Computed values

With MS2, we obtain for La2P2PdPt (#187) a formation energy of -1.32 eV per atom.

With r²SCAN+D4, we obtain for In5N4P (R3m) (-0.75% uniaxial strain along [0001]) a density of states within about 0.2 eV of the Fermi level of 0.064 states/eV per atom, an energy relative to the unstrained cell of 0.582 meV/atom and a uniaxial stress, positive in tension of -1.361 GPa.

With PBEsol, we obtain for ordered Mg0.5Cd0.5Se0.5Te0.5 (#160) (external pressure of 4 GPa) a volume of 28.0 Å³ per atom.

With PBEsol, we obtain for Ti2Zr2GeSi (P4mm) (remark: without LO-TO splitting) a highest zone-center phonon frequency of 361 cm⁻¹.

With HSE12s, we obtain for CGeSi (#164) (remark: without LO-TO splitting) a highest zone-center phonon frequency of 950 cm⁻¹.

With PBEsol+SOC, we obtain for hcp cobalt metal (#194) (uniaxial strain ∥ [1-100]: -2%) a net magnetic moment of 1.57 μB per atom. In experiments on unstrained Co (P63/mmc), the saturation moment per atom is 1.715 μB (extrapolated to 0 K).

Calculations on AlRhW2 (#25) with PBEsol yield a density of states within about 0.2 eV of the Fermi level of 0.544 states/eV per atom, a mean Fermi velocity of 4.006 10⁵ m/s, a Drude plasma energy (mean over directions) of 4.665 eV and a resistivity times mean free path, ρλ (mean over directions) of 11.77 10⁻¹⁶ Ω m².

With GFN1-xTB (tight binding), we obtain for zirconium trisulphide (#11) (uniaxial strain ∥ [100]: +1.5%) (remark: doubtful: it relaxed to a cell whose proportions differ from the given one's by over 8%; without LO-TO splitting) a highest zone-center phonon frequency of 491 cm⁻¹. When unstrained ZrS3 (ZrSe3 type, P21/m) is measured, the highest zone-centre phonon is 530 cm⁻¹ (Ag mode, S-S pair stretch, Raman).

With HSE06, we obtain for Ge3O8Pb (#10) a calculated smallest direct gap of 2.064 eV.

Calculations on As5B2Ga2In (#160) with r2SCAN yield a formation energy of -0.03 eV per atom.

With MACE-MPA-0 (machine-learned potential), we obtain for AlCZr6 (#148) (remark: without LO-TO splitting) a highest zone-center phonon frequency of 465 cm⁻¹.

Calculations on CuPt4 (I4/m) (+1.6% biaxial strain in the (001) plane, other dimensions held) with MEAM (force field) yield an energy relative to the unstrained cell of 11.29 meV/atom and a mean in-plane stress, positive in tension of 7.470 GPa.

Calculations on H2HfTe (#160) with LDA (remark: without LO-TO splitting) yield a highest zone-center phonon frequency of 1323 cm⁻¹.

With r2SCAN, we obtain for strontium hafnium oxide (#63) (+3% (010) biaxial strain) a lowest optical phonon at the zone centre (negative if imaginary) of -87.09 cm⁻¹, a mean electronic relative permittivity of 4.074 and a long-wavelength refractive index (mean over directions) of 2.018.

With r²SCAN+rVV10, we obtain for 1T-hafnium(IV) sulfide (uniaxial strain ∥ [1-100]: +2%) an energy relative to the unstrained cell of 3.882 meV/atom and a uniaxial stress, positive in tension of 2.823 GPa.

Calculations on PtSe2Te2Zr (#156) (uniaxial strain ∥ [11-20]: +1.5%) with r2SCAN yield a density of states within about 0.2 eV of the Fermi level of 0.163 states/eV per atom.

With PET-OMat-S (machine-learned potential), we obtain for Al2C2MoTi3 (#156) a shear modulus (Hill average) of 112.9 GPa, a Young's modulus (Hill average) of 269.9 GPa, an elastic constant C11 of 290.0 GPa, an elastic constant C12 of 73.64 GPa, an elastic constant C13 of 71.73 GPa and an elastic constant C33 of 314.9 GPa.

With PBEsol, we obtain for AuBi3Ni (#11) ([010], [001] shear strain component = +6.75%) a lowest optical phonon at the zone centre (negative if imaginary) of 29.49 cm⁻¹.

Calculations on NbV2MoB4 (Amm2) with PBEsol yield a lowest optical phonon at the zone centre (negative if imaginary) of 227.3 cm⁻¹, an electron-phonon coupling constant λ of 0.298 and an electrons' mean free path at 300 K of 9.109 nm.

Calculations on tricalcium dinitride (#164) (+1.2% (10-10) biaxial strain) with HSE06 yield a volume of 17.4 Å³ per atom.

With HISS, we obtain for antifluorite dimagnesium silicide a volume of 21.1 Å³ per atom. In the lab, it shows a volume of 21.34 Å³/atom (diffraction).

With r²SCAN+rVV10, we obtain for molybdic anhydride-II (#11) (uniaxial strain ∥ [001]: -0.75%) (remark: without LO-TO splitting) a highest zone-center phonon frequency of 1048 cm⁻¹. When unstrained MoO3 (Pnma) is measured, the highest zone-centre phonon is 996 cm⁻¹ (298 K, b_u Mo-O1 stretch, infrared spectroscopy).

Calculations on AlTa2W (#131) with HSE06 (remark: doubtful: it includes the strain energy of another functional's geometry) yield a formation energy of -0.13 eV per atom.

Calculations on Se6Sn2Ti (#12) with r²SCAN+rVV10 yield a volume of 25.2 Å³ per atom.

Calculations on Al6AsNP4 (#156) with GFN1-xTB (tight binding) yield an elastic constant C44 of 28.23 GPa, a Poisson's ratio (Hill average) of 0.296, a Vickers hardness (empirical estimate) of 5.045 GPa, a longitudinal speed of sound in a polycrystal of 6.671 km/s, a transverse speed of sound in a polycrystal of 3.591 km/s and an elastic Debye temperature of 439.6 K.

With LDA, we obtain for Hf5Hg (#123) a formation energy of -0.08 eV per atom.

Calculations on CCaFNaO3 (#187) with r2SCAN (remark: doubtful) yield a hole mass (harmonic mean over directions) of 1.430 m_e.

Calculations on O6Pd2Ti (#162) (at the lattice parameters of ZrPd2O6) with r2SCAN (remark: doubtful) yield a mean electronic relative permittivity of 13.24 and a long-wavelength refractive index (mean over directions) of 3.638.

With r2SCAN, we obtain for Cs3FO4Te (#215) (+1.5% (111) biaxial strain) a calculated band gap of 3.83 eV.

With HSE06, we obtain for BaO4Sn3 (#190) a formation energy of -1.69 eV per atom.

Calculations on LaIBr2 (Cmc21) (+2% uniaxial strain along [100], other dimensions held) with r²SCAN+D3(BJ) (remark: without LO-TO splitting) yield a highest zone-center phonon frequency of 161 cm⁻¹.

Calculations on AsFrNa2O4 (#121) with r2SCAN (remark: doubtful: two programs disagree under PBEsol) yield a mean distance from the O site to its first shell of neighbours of 1.702 Å.